Calculated properties

Li9Ge4 in P63/mmc, +2.4% uniaxial strain along [0001], other dimensions held
functional: PBE
DOS within ~0.4 eV of EF: 0.214 states/eV per atom
energy relative to the unstrained structure: 3.057 meV atom⁻¹
longitudinal stress in uniaxial tension (+) or compression (−): 2.318 GPa

IrCo2PdSi8 in P4/mmm
functional: PBE
DOS within ~0.4 eV of EF: 0.283 states/eV per atom

VWRu2O8 in Cmmm
functional: r²SCAN
DOS within ~0.4 eV of EF: 0.552 states/eV per atom

TaNb5N6 in P3m1
functional: r²SCAN
DOS within ~0.4 eV of EF: 0.287 states/eV per atom

NbTaSeSTe2 in P3m1
functional: LDA
DOS within ~0.4 eV of EF: 0.745 states/eV per atom

Hf8C5 in R-3m
functional: LDA
DOS within ~0.4 eV of EF: 0.422 states/eV per atom

MnB2 in P6/mmm, -1.5% equibiaxial strain in (0001)
functional: LDA
DOS within ~0.4 eV of EF: 0.247 states/eV per atom
maximum spin magnetic moment on a single atom: 2.371 μ_B
observed: unstrained MnB2 (P6/mmm): ordered moment = 2.6 μB (for Mn, by neutron diffraction)

ZnCdGe4O10 in Amm2, fixed CdZnSn4O10 cell
functional: PBEsol
DOS within ~0.4 eV of EF: 0.255 states/eV per atom

Ta5MoN6 in P-6m2, +2.4% biaxial strain in the (0001) plane, other dimensions held
functional: PBEsol
DOS within ~0.4 eV of EF: 0.170 states/eV per atom
energy relative to the unstrained structure: 30.96 meV atom⁻¹
mean in-plane stress (negative in compression): 18.74 GPa

Mo2Hf4CN5 in P-3m1
functional: r²SCAN
DOS within ~0.4 eV of EF: 0.372 states/eV per atom

Mo2Ta2Ge3Si5 in Amm2
functional: optB88-vdW
DOS within ~0.4 eV of EF: 0.300 states/eV per atom

W2Nb2Se7Te in Cm, -1.5% equibiaxial strain in (100)
functional: GFN1-xTB (tight binding)
DOS within ~0.4 eV of EF: 0.565 states/eV per atom
energy relative to the unstrained structure: 3.020 meV atom⁻¹
mean in-plane stress (negative in compression): -1.689 GPa